MnFe2Ni9 in P-3m1, -3% biaxial strain in the (0001) plane / GGA-PBEsol / computed energy gap 0.00 eV
CdMg3S3Te in P3m1, +2% biaxial strain in the (0001) plane, other dimensions held / HSE06@PBE / computed energy gap 1.75 eV
MnFe₂Ni₃ in P2/m, no. 10, biaxially strained by -1.5% in the (001) plane / GGA-PBEsol / atomic volume 10.5 Å^3/atom
rocksalt hafnium(III) nitride / GGA-PBE / DOS near E_F (about ±0.2 eV) 0.312 states/eV per atom
Bi2RuAlO6 in Fm-3m, at 4 GPa / DFT-LDA / DOS near E_F (about ±0.2 eV) 0.446 states/eV per atom
TaIrSi₂ in Pmn2₁, no. 31 / PET-MAD-S 1.6 (machine-learned potential) / Hill shear modulus 41.90 GPa / aggregate Young's modulus Y (VRH) 118.0 GPa
TaZn₂ in P6₃/mmc, no. 194, biaxially strained by +1% in the (0001) plane / PET-MAD-S 1.6 (machine-learned potential) / strain energy E_s 2.282 meV per atom / mean in-plane stress σ_∥ (positive = tensile) 2.509 GPa
ZrPtSi₂ in Pmc2₁, no. 26 / GGA-PBEsol / atomic volume 16.2 Å^3/atom
Mn₃Pt₁₂Al in P6̄m2, no. 187 / GGA-PBE / E_form -0.39 eV atom⁻¹
Pb3Ti2SnO9 in P4/mmm, at 6 GPa / GGA-PBEsol (remark: doubtful) / harmonic mean of the directional hole effective masses 0.447 m_0
CdZnTe₂ in R3m, no. 160, at p = 1 GPa / PBE0@PBE / computed lowest direct band-gap energy E_dir 2.120 eV
MgAg₆Cl₈ in Fm3̄m, no. 225, ε_biax = +1.6% in the (110) plane, all other strains zero / GGA-PBEsol / strain energy E_s 2.980 meV per atom / mean in-plane stress σ_∥ (positive = tensile) 1.439 GPa
Ge₂C₃ in R3m, no. 160 / GFN1-xTB (tight binding) / DOS near E_F (about ±0.2 eV) 0.133 states/eV per atom
BAlNP in Pmc2₁, no. 26 / GGA-PBEsol / θ_D from the mean sound velocity 783.5 K
CdHg2Te3 in P3m1 / Stillinger-Weber (force field) / min. optical phonon freq. at Γ (imag. as negative) 33.35 cm^-1
WTi2SnS8 in C2/m / GGA-PBE / lattice parameter a 11.75 Å / cell parameter along the b axis 6.929 Å / unit-cell parameter c 7.447 Å / ρ 4.238 g/cc / ⟨d_NN⟩ 2.438 Å / conventional unit cell angle β 122.2 degrees
CuGaAsCl, sheet / LDA (VWN) / DOS near E_F (about ±0.2 eV) 0.542 states/eV per atom
titanium(IV) telluride (TiTe₂), 2D form, isotropic in-plane strain of +3.6% / CHGNet 0.3.0 (machine-learned potential) / strain energy E_s 3.475 meV per atom / mean normal membrane stress (tension positive) 0.398 N/m
chromium silicon tritelluride (CrSiTe₃), 2D form, isotropic in-plane strain of +3% / RPBE / maximum local spin moment 2.942 μB
MnPtPd₂Co₄ in Pmmm, no. 47 / LDA (VWN) / computed energy gap 0.00 eV
GaAlO₃ in R3c, no. 161 / GGA-PBEsol / ρ 5.272 g/cc / ⟨d_NN⟩ 1.885 Å / lattice parameter a 4.890 Å / unit-cell parameter c 13.20 Å / minimum nearest-neighbour distance for Ga 1.916 Å
lanthanum aluminium oxide (LaAlO₃) in P3m1, no. 156 / revPBE (remark: doubtful: it relaxed to a cell whose proportions differ from the given one's by over 8%) / atomic volume 14.5 Å^3/atom [experimental value: LaAlO3 (Pm-3m): volume = 11.11 Å³/atom (diffraction)]
I-aurous bromide, biaxially strained by +2% in the (110) plane / HSE06@PBE / computed lowest direct band-gap energy E_dir 2.378 eV
Mg4ZnO5 in I4/m / GGA-PBEsol (remark: doubtful: it includes the strain energy of another functional's geometry) / E_form -2.49 eV atom⁻¹